Within GGA-PBEsol, perovskite caesium cadmium fluoride is found to have a V/N of 17.7 A^3/atom.
Within GGA-PBEsol, AlGaN₃Sc (Imm2, #44) is found to have a V/N of 9.7 A^3/atom.
Al₃Ir (P6̄m2, #187) was studied in PET-OMAD-S (machine-learned potential), where its V/N equals 15.3 A^3/atom.
ordered AlP₀.₅As₀.₅ (F4̄3m, #216) was studied in MACE-MPA-0 (machine-learned potential), where its V/N equals 21.9 A^3/atom.
K₂LiO₆Os₂ (R3̄, #148) (ε_[0001] = -0.8%, uniaxial) was studied in SevenNet-l3i5 (machine-learned potential), where its V/N equals 14.1 A^3/atom.
C₂Zr₃ (P6₃/mmc, #194) was studied in GGA-PBEsol, where its V/N equals 15.4 A^3/atom.
Within GGA-PBEsol, AgCu₂Ir (C2/m, #12) is found to have a V/N of 13.6 A^3/atom.
Within GGA-PBEsol, O₇ScSi₂Y (C2, #5) is found to have a V/N of 12.1 A^3/atom.
O₅WZr (I4mm, #107) was studied in revPBE, where its V/N equals 20.2 A^3/atom.
Within GGA-PBEsol, MnNi₆Pt (P4/mmm, #123) (ε_[110] = -1%, uniaxial) is found to have a V/N of 11.2 A^3/atom.
GaAl2As3 (I-4m2) (+2% uniaxial strain along [001]) was studied in GFN1-xTB (tight binding), where its V/N equals 22.6 A^3/atom.
Within GGA-PBE, YCoP (P63/mmc) is found to have a V/N of 16.9 A^3/atom.
Within PET-OMAD-S (machine-learned potential), rhombohedral barium titanium oxide (at 5 GPa) is found to have a V/N of 12.3 A^3/atom. In the lab, BaTiO3 (R3m) at ambient pressure shows a volume of 12.85 Å³/atom (diffraction).
Within GGA-PBE, B2 CoGa (Pm-3m) is found to have a V/N of 12.0 A^3/atom. In the lab, CoGa (Pm-3m) shows a volume of 11.92 Å³/atom (diffraction).
Within vdW-DF-cx, indium(II) telluride (P6₃/mmc, #194) is found to have a V/N of 35.6 A^3/atom. Experimentally, InTe (Fm-3m) has a volume of 29.22 Å³/atom (diffraction).
C₂Hf₂SiZr (P3m1, #156) (biaxially strained by -1.2% in the (0001) plane) was studied in GGA-PBEsol, where its V/N equals 14.2 A^3/atom.